Computed values

We ran BLYP on cubic HfNiCuIn in F-43m and found that its density of states within about 0.2 eV of the Fermi level is 0.460 states/eV per atom and its mean Fermi velocity is 4.287 10⁵ m/s.
When Heusler TiCo2Al is calculated with r²SCAN+SOC, the density of states within about 0.2 eV of the Fermi level is 0.296 states/eV per atom, the largest spin moment on one atom is 0.809 μB and the largest orbital moment on one atom, in size is 0.017 μB. In experiments on it, the ordered moment is 0.35 μB (for Co).
When tetragonal WMoSn in I4/mmm is calculated with rev-vdW-DF2, the density of states within about 0.2 eV of the Fermi level is 0.346 states/eV per atom.
When TiPd2 in I4/mmm (+3% uniaxial strain along [100], other dimensions held) is calculated with PBEsol, the density of states within about 0.2 eV of the Fermi level is 0.697 states/eV per atom, the mean Fermi velocity is 3.170 10⁵ m/s, the energy relative to the unstrained cell is 5.553 meV/atom and the uniaxial stress, positive in tension is 4.686 GPa.